DFT results

| Compound | Space group | Case | Functional | Average volume per atom [Å³ per atom] | experimental value |
|---|---|---|---|---|---|
| In3GaN4 | Pm | -1% biaxial strain in the (010) plane | DFT (PBEsol) | 14.2 | - |
| rocksalt rubidium bromide | Fm-3m | -3% uniaxial deformation along [001] | r²SCAN+D3(BJ) | 39.4 | unstrained RbBr (Fm-3m): volume 40.65 Å³/atom (diffraction) |
| B2 MgSc | Pm-3m | - | CHGNet 0.3.0 (machine-learned potential) | 22.9 | - |
| AuTe2I | Pmma | +0.5% uniaxial strain along [001] | DFT (PBE) | 32.4 | unstrained AuTe2I (Pmma): volume 30.24 Å³/atom (diffraction) |
| zinc silicate phase II | - | (001) biaxial strain, ε = +1.5% | rigid-ion Morse (force field) | 11.4 | unstrained Zn2SiO4 (R-3): volume 12.42 Å³/atom (diffraction) |
| cubic Li3Ga intermetallic | Fm-3m | -0.5% uniaxial deformation along [111] | MACE-MPA-0 (machine-learned potential) | 16.2 | - |
| L12 PdCu3 | Pm-3m | (001) biaxial strain, ε = -1% | PET-OMat-S (machine-learned potential) | 12.7 | unstrained PdCu3 (Pm-3m): volume 12.56 Å³/atom (diffraction) |
| hexagonal indium monotelluride | P63/mmc | +1.5% uniaxial deformation along [11-20] | r²SCAN+rVV10 | 36.2 | unstrained InTe (Fm-3m): volume 29.22 Å³/atom (diffraction) |